We ran LDA on GaCdAsSe [#160] and found that its average volume per atom is 24.5 Å³ per atom.
When half-Heusler IrTaGe (+2% equibiaxial strain in (110)) is calculated with rSCAN, the theoretical direct band gap is 1.663 eV.
We ran HSE06 on ZrWGeS6 [P3m1] (remark: doubtful: it includes the strain energy of another functional's geometry) and found that its E_form is -0.73 eV per atom.
When La2NCl [#166] (lattice parameters set to La2CCl values) is calculated with PBEsol, the density of electronic states g(E) within roughly 0.2 eV on either side of the Fermi level is 0.314 states/eV per atom, the Fermi-surface average of vF is 3.657 10⁵ m/s, the intraband plasma frequency ωp (isotropic average) is 2.478 eV, the basal-plane Drude plasma energy ħω_p is 2.989 eV, the product of resistivity and electron mean free path, averaged over directions is 40.55 10⁻¹⁶ Ω m² and the basal-plane ρλ is 28.55 10⁻¹⁶ Ω m².
When Ta3In [P4/mmm] (+1.6% uniaxial strain along [001]) is calculated with r2SCAN, the average strain perpendicular to the loading direction is -0.482 %.
When NiZrHfS4 [#8] (-1% equibiaxial strain in (001)) is calculated with PBEsol, the lowest zone-center optical phonon frequency (negative if imaginary) is 99.73 cm^-1.
We ran PBEsol on CrB4 [#58] and found that its average volume per atom is 7.2 Å³ per atom. Measurements on CrB4 (Immm) find a volume of 7.45 Å³/atom (diffraction).
We ran MACE-MPA-0 (machine-learned potential) on ordered Cs0.5K0.5LiSe [#99] and found that its E_form is -1.19 eV per atom.
When Mg4Sn3GeN8 [P1] is calculated with HSE06, the theoretical direct band gap is 2.676 eV.
We ran CHGNet 0.3.0+D3(BJ) (machine-learned potential) on Cs2KMoBrF5 [I4mm] (-3% biaxial strain in the (001) plane) (remark: without LO-TO splitting) and found that its highest Γ-point phonon frequency is 551 cm^-1.
We ran r2SCAN on Ge2STe [Cm] (+1% biaxial strain in the (001) plane) (remark: doubtful: it relaxed to a cell whose proportions differ from the given one's by over 8%) and found that its average volume per atom is 25.3 Å³ per atom.
We ran PBEsol on ordered Ba0.5Sr0.5LaPt4 [#71] and found that its Debye temperature from elastic constants is 169.3 K.
When YScSe2 [P4/mmm] is calculated with MS-B86bl, the E_form is -1.65 eV per atom.
We ran OFR2 on HfMoN2 [Pmmn] (remark: doubtful: it includes the strain energy of another functional's geometry) and found that its E_form is -1.20 eV per atom.
We ran PBEsol on SiC2N4 [Pn-3m] and found that its lowest zone-center optical phonon frequency (negative if imaginary) is -31.77 cm^-1, its average ε∞ is 2.611, its polarization-averaged long-wavelength refractive index is 1.616 and its birefringence Δn (ne − no) is 0.000.
We ran r2SCAN on In2NBi [P4/nmm] (remark: without LO-TO splitting) and found that its highest Γ-point phonon frequency is 450 cm^-1.
When Ag2Cu4La [#139] is calculated with PBEsol, the resistivity ρ at 300 K is 37.5 micro-ohm cm.
We ran PBEsol on AlHf2C [#160] and found that its elastic stiffness constant C13 is 69.40 GPa, its elastic stiffness constant C33 is 265.4 GPa, its elastic stiffness constant C44 is 99.59 GPa, its isotropic Poisson ratio (VRH) is 0.201, its speed of sound (longitudinal, polycrystalline) is 5.296 km s⁻¹ and its S-wave velocity of the polycrystalline material is 3.239 km s⁻¹.
When K4H2ClBr [#10] (-3% equibiaxial strain in (001)) is calculated with PBEsol+D3, the total energy per atom referenced to zero strain is 3.988 meV atom⁻¹ and the avg. in-plane stress (+ = tension) is -0.810 GPa.
When NaCsS [#194] is calculated with DSH, the theoretical direct band gap is 4.229 eV.
We ran HSE06 on Sn4PbS5 [#12] (lattice parameters set to PbSn4Se5 values) and found that its theoretical energy band gap is 0.37 eV.
We ran PET-OMAD-S (machine-learned potential) on Hg2Ca [#12] and found that its average volume per atom is 24.2 Å³ per atom.
When Ba2CdWO6 [I4/m] (at 2 GPa) is calculated with r2SCAN (remark: without LO-TO splitting), the highest Γ-point phonon frequency is 843 cm^-1. Experimentally, Ba2CdWO6 (Fm-3m) at ambient pressure has a highest zone-centre phonon of 845 cm⁻¹ (powder, Raman).
When trigonal AgC2N3 [P3121] (+3% uniaxial strain along [1-100]) is calculated with r2SCAN (remark: without LO-TO splitting), the highest Γ-point phonon frequency is 2388 cm^-1.
We ran r2SCAN on HgMg5O6 [#38] and found that its average volume per atom is 12.1 Å³ per atom.
When ordered In0.5Al0.5Y2Zn [#166] is calculated with HSE06, the theoretical energy band gap is 0.00 eV.
We ran r²SCAN+D3(BJ)-ATM on LuInV2O8 [I-4] and found that its total (electronic + ionic) dielectric constant is 17.5.
When PtSe2 [R-3m] (at 2 GPa) is calculated with r2SCAN (remark: doubtful: the gap is so narrow that the bands may be crossed or inverted), the theoretical energy band gap is 0.09 eV. Experiment gives PtSe2 (1T, P-3m1) a band gap of 0.62 eV (film, bilayer, scanning tunneling spectroscopy).
When HgZn3Te4 [Cm] is calculated with PET-OMAD-S (machine-learned potential), the Hill-averaged shear modulus GH is 18.89 GPa, the Young's modulus (Voigt–Reuss–Hill average) is 49.85 GPa, the highest Γ-point phonon frequency of the simulation cell is 182.2 cm^-1, the isotropic Poisson ratio (VRH) is 0.319, the speed of sound (longitudinal, polycrystalline) is 3.343 km s⁻¹ and the S-wave velocity of the polycrystalline material is 1.722 km s⁻¹.
When GaAg2SrSi [#107] is calculated with SevenNet-0 (machine-learned potential) (remark: without LO-TO splitting), the highest Γ-point phonon frequency is 250 cm^-1.
When double perovskite NbAlSr2O6 is calculated with vdW-DF-cx, the average volume per atom is 11.9 Å³ per atom.
When In3AuAs2Te2 [#115] is calculated with PET-OMat-S (machine-learned potential) (remark: without LO-TO splitting), the highest Γ-point phonon frequency is 196 cm^-1.